DFT results

- NbTi₂W₃N₆ (P3m1, #156), at p = 7.5 GPa: r2SCAN unit-cell edge length a 2.849 Å, unit-cell parameter c 16.86 Å, density 11.55 g cm⁻³, nearest-neighbor distance averaged over all atoms 2.151 Å, minimum first-shell distance around Ti 2.112 Å, longest Ti–neighbour distance in the first coordination sphere 2.115 Å
- Nb₂S₅ (I4/mmm, #139): PET-OMAD-S (machine-learned potential) mean atomic volume 33.7 A^3/atom
- HfGeSi₂O₈ (Imm2, #44): PBEsol mean atomic volume 9.5 A^3/atom
- HfZrTe2Se2, sheet: HSE06 (remark: doubtful: the step to a band edge, which was taken from another method's bands, may not hold here) electron affinity χ 4.74 eV
- rutile VO₂, (001) biaxial strain, ε = -1.2%: PBE lattice strain perpendicular to the (001) planes 0.846 %
- MoB₂ (P6₃/mmc, #194), (112̄0) biaxial strain, ε = +3%: PBE mean atomic volume 10.0 A^3/atom; vs expt.: unstrained MoB2 (P6/mmm): volume 8.36 Å³/atom (diffraction)
- Cd2AsI (R-3m): LDA Debye temperature Θ_D from the average sound velocity 188.6 K
- Mg₂CdZnO₄ (P4/mmm, #123): PBEsol unit-cell edge length a 4.402 Å, unit-cell parameter c 4.402 Å, density 5.653 g cm⁻³, nearest-neighbor distance averaged over all atoms 2.201 Å, minimum first-shell distance around Mg 2.201 Å, longest Mg–neighbour distance in the first coordination sphere 2.201 Å
- beta-SrSi₂, uniaxially strained by -2.4% along [001]: PBEsol mean atomic volume 21.8 A^3/atom; vs expt.: unstrained SrSi2 (I41/amd): volume 22.63 Å³/atom (diffraction)
- HfWO₅ (Pmn2₁, #31): HSE06 computed energy gap 2.14 eV
- wurtzite InSb (P63mc), +0.8% biaxial strain in the (0001) plane: PBE lowest optical-branch frequency at the BZ center (negative for an imaginary mode) 26.28 1/cm
- Ga₃As₂P (P3m1, #156): GFN1-xTB (tight binding) K_0 61 GPa